Computed values

revPBE+D3 predicts that monoclinic Li2ZrO3 [C2/c] has a heat of formation of -2.79 eV/atom. In experiments on Li2ZrO3 (C2/c), the formation enthalpy is -1760.2 kJ/mol (298.15 K).
rVV10 gives Magnéli phase V5O9 [P-1] a mean atomic volume of 10.3 Å^3/atom. When it is measured, the volume is 9.99 Å³/atom (diffraction).
G0W0 from r2SCAN gives RbAuI3 [C2/m] (using the r2SCAN-rVV10 relaxed structure) a computed direct band gap of 1.08 eV.
revTPSS predicts that monoclinic CuO [C2/c] has a spin moment of copper of 0.47 μ_B. Measurements on CuO (C2/c) find an ordered moment of 0.68 μB (monoclinic tenorite, AF1 collinear AFM phase, for Cu, neutron diffraction).
BLYP predicts that BaMgF4 [Cmc2_1] has an electronic dielectric constant of 2.22.
DFT (PBE) predicts that URu2Si2 [I4/mmm] has a spin moment of uranium of 1.82 μ_B. In the lab, it shows an ordered moment of 0.03 μB (for U, approximate saturation moment).
DFT (r2SCAN) gives skutterudite LaOs4Sb12 a net magnetic moment μ of 0.00 Bohr magnetons per atom.
r2SCANh gives CeB4 [P4/mbm] a net magnetic moment μ of 0.18 Bohr magnetons per atom.
HSEsol predicts that anatase (TiO2) has a highest zone-centre mode frequency (LO/TO splitting included) of 901 cm⁻¹.
vdW-DF-cx gives B33 ZrNi [Cmcm] a heat of formation of -0.49 eV/atom. In experiments on it, the formation enthalpy is -101 kJ/mol (give or take 0.016, by direct synthesis calorimetry).
HSEsol gives chalcopyrite CuGaTe2 a bulk modulus B_0 of 58 GPa. When CuGaTe2 (I-42d) is measured, the bulk modulus is 44 GPa (chalcopyrite).
HSEsol predicts that B2 CsBr (remark: without LO-TO splitting) has a highest-frequency Γ mode without LO–TO splitting of 70 cm⁻¹. As measured, it has a highest zone-centre phonon of 76.39 cm⁻¹ (measured phonon dispersion).
HSEsol gives tetragonal TiRh a heat of formation of -0.90 eV/atom. As measured, TiRh (phase not stated) has a formation enthalpy of -143 kJ/mol (calorimetry at 1400 K, high-temperature mixing calorimetry).
DFT (PBE) predicts that AlCl3 [C2/m] has a unit-cell parameter a of 6.027 Å, a b of 10.437 Å, a lattice constant c of 7.055 Å and a crystallographic angle β of 105.71 degrees. When it is measured, a = 5.914, b = 10.234, c = 6.148 Å (diffraction structure refinement, on the paper's own axes).
DFT-LDA gives Cu3Mg(OH)6Cl2 [P-3m1] a spin moment of copper of 0.58 μ_B.
revPBE predicts that CsCl-type TlBr has an elastic stiffness coefficient c33 of 30.1 GPa, an elastic stiffness coefficient c44 of 2.3 GPa and an elastic stiffness coefficient c66 of 2.3 GPa. In experiments on it, the C44 is 7.57 GPa (cubic, single crystal, 298 K).
BLYP gives xenotime YbPO4 a mean atomic volume of 12.4 Å^3/atom. Measurements on it find a volume of 11.52 Å³/atom (diffraction).
revPBE gives YCu2 [Imma] an orientation-averaged shear modulus G of 20.2 GPa, an orientation-averaged Young's modulus of 55.7 GPa, an effective isotropic Poisson ratio of 0.376, an elastic stiffness coefficient c11 of 119 GPa, an elastic stiffness coefficient c12 of 52.3 GPa and an elastic stiffness coefficient c13 of 79.9 GPa.
DFT (PBE) gives Dy3Ga5O12 garnet a unit-cell parameter a of 12.410 Å. In the lab, Dy3Ga5O12 (Ia-3d) shows a = 12.306 Å (300 K, diffraction).
optB88-vdW gives cubic BAs [F-43m] a heat of formation of -0.04 eV/atom.
rVV10 gives bismuthinite (Bi2S3) a bulk modulus B_0 of 37 GPa. As measured, Bi2S3 (Pnma) has a bulk modulus of 36.6 GPa (pressure-volume equation of state).
DD-r2SCANH gives rock-salt SnTe (with r2SCAN cell and atomic positions) a computed direct band gap of 0.18 eV. As measured, SnTe (Fm-3m) has a band gap of 0.18 eV (rock salt).
vdW-DF2 predicts that Be3Al2Si6O18 beryl has a computed band gap of 4.84 eV. In the lab, it shows a band gap of 8.9 eV (single crystal, 300 K, estimate from VUV reflection and luminescence excitation spectra).
optB86b-vdW gives hexagonal YAlO3 [P6_3/mmc] a unit-cell parameter a of 3.457 Å and a lattice constant c of 11.435 Å. Measurements on YAlO3 (P63/mmc) find a = 3.678, c = 10.52 Å (hexagonal).